DFT results

When rock-salt InP is calculated with GGA-PBEsol, the density ρ is 5.965 g/cc, the average nearest-neighbour interatomic distance is 2.728 Å, the lattice parameter along the a axis is 5.455 Å and the mean bond length between the P site and its 6 nearest neighbours is 2.728 Å. Experimentally, InP (cubic -43m, F-43m) has a density of 4787 kg/m³.

We ran r²SCAN on Sr3Fe2O5Br2 (space group I4/mmm) and found that its electronic density of states near the Fermi level (within about 0.4 eV) is 0.179 states/eV per atom, its degree of spin polarisation around EF is -47.10 % and its largest atomic spin magnetic moment is 3.871 Bohr magnetons. When it is measured, the ordered moment is 4.08 μB (for Fe, 4 K, neutron powder diffraction).

We ran WC on YTl3 (space group Pm-3m) (on the lattice of YIn3) (remark: doubtful) and found that its Fermi-surface average of vF is 7.733 10⁵ m/s.

When NbW3Se8 (space group Pmm2) is calculated with LAK, the electronic density of states near the Fermi level (within about 0.4 eV) is 0.229 states/eV per atom.

When Mg4ZrN4 (space group P-43m) (+1.5% biaxial strain in the (001) plane, other dimensions held) is calculated with PBE0@PBE, the calculated minimum direct energy gap is 4.354 eV.

We ran HSE06@PBE on rhombohedral Ca3SiO5 (space group R3m) and found that its calculated minimum direct energy gap is 4.847 eV.

When TaTi3Si3Ge (space group Pm) is calculated with rSCAN (remark: doubtful: it includes the strain energy of another functional's geometry), the heat of formation is -0.4 eV atom⁻¹.

We ran GGA-PBE on Hf2PdH2 (space group I4/mmm) (+3% biaxial strain in the (001) plane, other dimensions held) and found that its average nearest-neighbour interatomic distance is 2.279 Å, its distance from hafnium to the closest atom in its first coordination shell is 2.122 Å and its longest center-to-vertex distance in the Hf coordination polyhedron is 2.122 Å.

When Ti3Ta5C4 (space group P3m1) is calculated with PET-OMat-S (machine-learned potential), the polycrystalline shear modulus in the Voigt-Reuss-Hill approximation is 24.25 GPa, the polycrystalline Young's modulus (Hill) is 69.92 GPa, the C11 is 269.4 GPa, the C12 is 239.4 GPa, the C13 is 113.3 GPa and the C33 is 336.6 GPa.

We ran GGA-PBEsol on SrSnHf2O6 (space group P4/mmm) and found that its atomic volume is 14 Å³ per atom.

We ran r²SCAN on Y2InGaO6 (space group P-6m2) and found that its calculated minimum direct energy gap is 2.953 eV.

When TiS2 (space group P-3m1) (+1.5% biaxial strain in the (0001) plane) is calculated with LDA (VWN) (remark: doubtful), the electronic density of states near the Fermi level (within about 0.2 eV) is 0.186 states/eV per atom.

When MoIrGe2 (space group P21) (-2.4% biaxial strain in the (001) plane) is calculated with GGA-PBE, the electronic density of states near the Fermi level (within about 0.2 eV) is 0.596 states/eV per atom.

We ran r²SCAN on Si5Ge3Sn2 (space group R3m) (-2.4% uniaxial strain along [0001]) and found that its atomic volume is 23 Å³ per atom.

When CaLaTi2O6 (space group Fm-3m) is calculated with PBE+U+SOC, the electronic density of states near the Fermi level (within about 0.2 eV) is 0.302 states/eV per atom.

When CdSnO2 (space group P4mm) (at 1 GPa) is calculated with HSE06@PBE, the calculated E_gap is 0.9 eV.

When NaSr2LaTi4O12 (space group P-42m) (-1.6% biaxial strain in the (001) plane) is calculated with GGA-PBE, the lattice parameter along the a axis is 5.432 Å, the c is 7.984 Å, the density ρ is 5.079 g/cc, the average nearest-neighbour interatomic distance is 2.078 Å, the distance from lanthanum to the closest atom in its first coordination shell is 2.504 Å and the longest center-to-vertex distance in the La coordination polyhedron is 2.964 Å.

When CaCoO2 (space group P4/mmm) (+0.8% uniaxial strain along [100]) is calculated with BLYP+U, the net spin moment is 0.6 μB/atom.

We ran GGA-PBE on Nb2WRuO8 (space group Cmm2) (+2% biaxial strain in the (001) plane) and found that its calculated minimum direct energy gap is 0.249 eV.

We ran PET-MAD-S 1.6 (machine-learned potential) on a sheet of HgZnI4 (remark: doubtful: it relaxed to a cell whose proportions differ from the given one's by over 8%) and found that its in-plane ⟨Y2D⟩ is 15.28 N/m.

We ran GGA-PBE on FePdB2 (space group Amm2) and found that its heat of formation is -0.1 eV atom⁻¹.

We ran r²SCAN+rVV10 on CdSnTe2 (space group P-6m2) and found that its atomic volume is 40 Å³ per atom.

We ran GGA-PBE on Hf4C3N (space group R-3m) and found that its atomic volume is 12 Å³ per atom.

We ran GGA-PBEsol on YNbO4 (space group P2/c) and found that its lowest q = 0 optical phonon frequency ν_opt (minus sign if imaginary) is 143.4 cm-1, its mean high-frequency relative permittivity is 4.987 and its directionally averaged long-wavelength refractive index is 2.233.